Calculated properties

When BN (hexagonal (layered), P63/mmc) is measured, the smallest direct gap is 6.42 eV (film, 300 K, photocurrent excitation spectroscopy).
Task: estimate the HSE06 result for cubic BN (under uniaxial strain of -3% in the [110] direction, other dimensions fixed).
Answer: calculated smallest direct gap 10.15 eV